Computed values

Calculations on GeTaCSn (space group P3m1, #156) with SevenNet-l3i5 (machine-learned potential) yield a formation enthalpy of 0.60 eV atom⁻¹. With DFT (PBEsol), we obtain for Hg3SSeTe (space group P3m1) a formation enthalpy of -0.16 eV atom⁻¹. Calculations on TiCuAs (space group P63/mmc, #194) with vdW-DF (remark: doubtful: it includes the strain energy of another functional's geometry) yield a formation enthalpy of -0.19 eV atom⁻¹. Calculations on MnPtNi2 (space group R-3m) with DFT (PBEsol) (remark: not the ground state) yield a formation enthalpy of 0.04 eV atom⁻¹. Calculations on Sr2ZrTiO6 (space group P4/mbm) with SevenNet-0 (machine-learned potential) yield a formation enthalpy of -3.22 eV atom⁻¹. Calculations on LaCuAl3 (space group I4mm) with SevenNet-0 (machine-learned potential) yield a formation enthalpy of -0.50 eV atom⁻¹. Calculations on HgSiN2 (space group P-6m2, #187) with PBE+D3(BJ) yield a formation enthalpy of 1.17 eV atom⁻¹. With MACE-MPA-0 (machine-learned potential), we obtain for Zn3SSeTe (space group P3m1, #156) a formation enthalpy of -0.63 eV atom⁻¹. Calculations on Ti2Si3C3Sn2 (space group R3m, #160) with MACE-MPA-0 (machine-learned potential) yield a formation enthalpy of 0.24 eV atom⁻¹. With DFT (PBE), we obtain for Mn2AlAs (space group P21, #4) a formation enthalpy of -0.21 eV atom⁻¹. With DFT-LDA, we obtain for CaSrHf2O6 (space group Amm2, #38) a formation enthalpy of -3.73 eV atom⁻¹. Calculations on AuScBr4 (space group C2/m, #12) with PET-MAD-S 1.6+D3(BJ) (machine-learned potential) yield a formation enthalpy of -1.39 eV atom⁻¹. Calculations on PbInO3 (space group Pm-3m) with rSCAN (remark: doubtful: it includes the strain energy of another functional's geometry) yield a formation enthalpy of -1.09 eV atom⁻¹. With LAK, we obtain for In2GaAlO6 (space group Cm, #8) (remark: doubtful: it includes the strain energy of another functional's geometry) a formation enthalpy of -2.27 eV atom⁻¹. With r²SCAN+rVV10, we obtain for Sn2WMoS8 (space group Pmm2, #25) (remark: doubtful: it includes the strain energy of another functional's geometry) a formation enthalpy of -0.41 eV atom⁻¹. With RPBE, we obtain for ordered Ge0.5Si0.5O2 (space group Cmmm, #65) (remark: doubtful: it includes the strain energy of another functional's geometry) a formation enthalpy of -1.80 eV atom⁻¹. Calculations on Mo3ReTe8 (space group Pmm2, #25) with optB88-vdW yield a formation enthalpy of -0.05 eV atom⁻¹. With PET-OMat-S (machine-learned potential), we obtain for TaNb3Co8 (space group R3m) a formation enthalpy of -0.17 eV atom⁻¹. Calculations on PtSi (space group P213, #198) with rSCAN (remark: doubtful: it includes the strain energy of another functional's geometry) yield a formation enthalpy of -0.41 eV atom⁻¹. Measurements on PtSi (Pnma) find a formation enthalpy of -120 kJ/mol (298.15 K). Calculations on NiAg (space group R-3m) with DFT (PBEsol) yield a formation enthalpy of 0.27 eV atom⁻¹. Calculations on LiSbZr2O6 (space group C2/m, #12) with r2SCAN meta-GGA (remark: doubtful: it includes the strain energy of another functional's geometry) yield a formation enthalpy of -2.78 eV atom⁻¹. With MACE-MPA-0 (machine-learned potential), we obtain for In3GaO6 (space group R-3) (R-3 order with 12% unlike pairs) a formation enthalpy of -1.76 eV atom⁻¹. Calculations on Ga3AlAs4 (space group P-4m2) with DFT (PBE) yield a formation enthalpy of -0.38 eV atom⁻¹. Calculations on MgCdZnTe3 (space group P3m1, #156) with PBE+D3 yield a formation enthalpy of -0.54 eV atom⁻¹. With DFT (PBEsol), we obtain for VNbC2 (space group P-6m2, #187) a formation enthalpy of -0.14 eV atom⁻¹. With DFT (PBEsol), we obtain for HfTi5C3N3 (space group Cm) a formation enthalpy of -1.45 eV atom⁻¹. Calculations on RuMo3Si8 (space group Cmmm) with DFT (PBEsol) yield a formation enthalpy of -0.24 eV atom⁻¹. Calculations on wurtzite Si0.5Ge0.5 with DFT-LDA yield a formation enthalpy of 0.03 eV atom⁻¹. With DFT (PBEsol), we obtain for MgCdHgTe3 (space group P3m1, #156) a formation enthalpy of -0.43 eV atom⁻¹. Calculations on VSiC2 (space group P-4m2, #115) with r2SCAN meta-GGA yield a formation enthalpy of 0.04 eV atom⁻¹. Calculations on ordered InP0.5Sb0.5 (space group R3m, #160) with optB86b-vdW (remark: doubtful: it includes the strain energy of another functional's geometry) yield a formation enthalpy of -0.06 eV atom⁻¹. Calculations on K2AuMnF6 (space group Fm-3m, #225) with LAK (remark: doubtful: it includes the strain energy of another functional's geometry) yield a formation enthalpy of -2.60 eV atom⁻¹.